Calculated properties

Formula & Symmetry & Functional & Result & lab value \\
\hline
orthorhombic yttrium fluoride & Pnma & HSEsol & calculated smallest direct band-gap energy E$_g$,dir 10.30 eV & - \\
triiron silicide & Fm-3m & r2SCAN+D4 & Fe spin magnetic moment m$_s$ 2.64 Bohr magnetons & ordered moment = 1.2 μB (for Fe) \\